Computed values

| formula | symmetry | system | functional | remark | result | experiment |
|---|---|---|---|---|---|---|
| MoNi8 | I4/mmm | neutral Mo-on-Ni antisite (next to 2 Mo and 10 Ni), 27-atom cell | r2SCAN+rVV10 | - | density of electronic states g(E) within roughly 0.4 eV on either side of the Fermi level 1.129 states/eV per atom | - |
| Cd4ZnS4Te | R3m | (11-20) surface, 6.2 Å film | HSE06 hybrid DFT | - | avg. NN distance rNN 2.463 Å; slab thickness between the outermost nuclei 5.190 Å; shortest interatomic distance 2.264 Å | - |
| MgTeMoO6 | P21212 | sheet, 1 layer | rVV10 | - | IP 8.13 eV | - |
| orthorhombic LaAlGe2 | Cmcm | (001) facet, t_film = 4.7 Å | r2SCAN meta-GGA | - | avg. NN distance rNN 2.686 Å; slab thickness between the outermost nuclei 2.546 Å; shortest interatomic distance 2.493 Å | - |
| Sr8Ag | I4/mmm | (100) surface, 13.7 Å film | r2SCAN+rVV10+SOC | - | work function φ 2.64 eV | - |
| triclinic SrCaRu2Pb4O12 | P-1 | - | r2SCAN meta-GGA | - | density 7.884 g cm⁻³; avg. NN distance rNN 2.070 Å; lattice parameter a 5.627 Å; unit-cell parameter b 6.113 Å; c-axis lattice parameter 8.271 Å; mean separation ⟨d⟩ between strontium and its 6 closest neighbors 2.449 Å | - |
| orthorhombic Fr4RbBr5 | Immm | (001) facet, t_film = 12.8 Å | r2SCAN meta-GGA | - | conduction band minimum below the vacuum level 1.56 eV | - |
| monoclinic Ga2AlAs2Sb | Pm | point defect V(As)^0 (site 2 of 4), 24 atoms/cell | PBEsol+D3(BJ) | doubtful | total spin magnetic moment of the cell 0.481 μB; highest spin moment of any atom 0.030 μB | - |
| orthorhombic RuRh5Al6 | Immm | (001) facet, t_film = 18.9 Å | r2SCAN+D3(BJ)-ATM | - | work function φ 4.76 eV | - |
| tetragonal Y5PtAu4 | P4/mmm | (110) facet, t_film = 10.0 Å | r2SCAN meta-GGA | - | density of electronic states g(E) within roughly 0.2 eV on either side of the Fermi level 0.750 states/eV per atom | - |
| orthorhombic ZnSnAsSb | I212121 | point defect Al(Sn), site fraction 1/8 | DFT (PBEsol) | - | substitution energy E_sub -0.25 eV | - |
| Ba4PdSeI2 | P2/m | neutral Ba vacancy (next to 3 I, 1 Pd and 2 Se), 32-atom cell | r2SCAN meta-GGA | - | density of electronic states g(E) within roughly 0.4 eV on either side of the Fermi level 0.581 states/eV per atom | - |
| B2 ScCo | - | - | r2SCAN+rVV10 | - | net magnetic moment μ 0.10 μB per atom | - |
| orthorhombic NbIr | Pmma | - | DFT (PBEsol) | - | formation energy per atom -0.53 eV per atom | - |
| FeB-type zirconium monogermanide | - | (001) facet, t_film = 8.1 Å | r2SCAN meta-GGA | - | work function φ 3.77 eV | - |
| ScGe2Sb3Te8 | Cm | - | rVV10 | - | atomic volume 31.8 A^3/atom | - |
| cubic tungsten(IV) oxide | Fm-3m | (110) facet, t_film = 5.2 Å | r2SCAN meta-GGA | - | work function φ 4.16 eV | WO2 (P21/c): work function 4.95 eV |
| orthorhombic MgZnAl4O8 | Amm2 | - | rigid-ion Morse (force field) | - | modulus of rigidity (Hill average) 109.7 GPa; Hill Young's modulus EH 284.5 GPa; maximum zone-centre phonon frequency ω_max of the modelled cell 862.5 1/cm; formation energy referenced to the Cmcm phases of MgAl2O4 and ZnAl2O4 0.150 meV per atom; Poisson's ratio νH in the Hill approximation 0.297; polycrystalline longitudinal sound velocity 9.121 km/s | - |
| Ba2Pt6BGe | R-3m | S substituting for B, 1 in 4 | DFT (PBEsol) | - | c-axis lattice parameter 17.93 Å; ⟨dNN⟩ (dopant site, 6-fold coordination) 2.363 Å; relative variation of the volume per atom 1.437 % | - |
| Sr2Pd3AuGa4 | P-4m2 | neutral Sr vacancy, 30-atom cell | HSE06 hybrid DFT | - | density of electronic states g(E) within roughly 0.4 eV on either side of the Fermi level 0.399 states/eV per atom | - |
| monoclinic Zr2TiS3Se3 | Cm | two-dimensional structure, thickness of 2 layers | HSEsol | - | IP 6.20 eV | - |
| monoclinic diarsenic triselenide | - | point defect S(Se) (site 1 of 3), site fraction 1/24 | HSE06+D3(BJ) | - | substitution energy E_sub -0.25 eV | - |
| wurtzite InAs | P63mc | Si substituting for As, 4.17% Si | HSE06 hybrid DFT | - | calculated width of the largest electronic gap close to EF 0.378 eV; calculated highest occupied to lowest unoccupied eigenvalue gap 0.000 eV | InAs (wurtzite, P63mc): band gap 0.44 eV (nanostructure, 300 K, polarized photocurrent spectroscopy) |
| hexagonal Y3Pd3Ag2 | P63/mcm | (10-11) facet, t_film = 6.6 Å | r2SCAN meta-GGA | - | density of electronic states g(E) within roughly 0.2 eV on either side of the Fermi level 0.569 states/eV per atom | - |
| NiCuTe | - | (001)-oriented film, around 12 Å in thickness, indices relative to the ordered structure's axes, outermost Cu exchanged for Mn | DFT-LDA | - | density of electronic states g(E) within roughly 0.2 eV on either side of the Fermi level 0.492 states/eV per atom; spin polarisation in the vicinity of the Fermi level 5.42 %; highest spin moment of any atom 3.746 μB | - |
| tetragonal Ta3Cu2 | I4/mmm | point defect V(Ta)^0 (14-fold site), 25 atoms/cell | r2SCAN meta-GGA | - | density of electronic states g(E) within roughly 0.4 eV on either side of the Fermi level 0.566 states/eV per atom | - |
| trigonal tantalum heminitride | P-31m | point defect S(N) (site 2 of 2), site fraction 1/9 | HISS+SOC | - | density of electronic states g(E) within roughly 0.4 eV on either side of the Fermi level 0.309 states/eV per atom | - |
| monoclinic P2Se | P21/m | point defect Si(P) (next to 3 P), site fraction 1/16 | HSE06+D3(BJ) | - | substitution energy E_sub 0.81 eV | - |
| tetragonal Nb3Al2 | P4/mbm | (100) facet, t_film = 10.4 Å | r2SCAN+SOC | - | work function φ 4.19 eV | - |
| orthorhombic calcium iridate | Cmcm | (110) facet, t_film = 12.1 Å | BLYP | - | work function φ 4.31 eV | - |
| tetragonal PdFeCl4 | I-4 | point defect V(Pd)^0, 24 atoms/cell | HSE06 hybrid DFT | - | total spin magnetic moment of the cell 18 μB; highest spin moment of any atom 3.939 μB | - |
| cubic ZrRhAs | F-43m | point defect V(As)^0, 24-atom cell, μi = μi(pure element) | MACE-MPA-0 (machine-learned potential) | - | formation energy E_f 3.72 eV | - |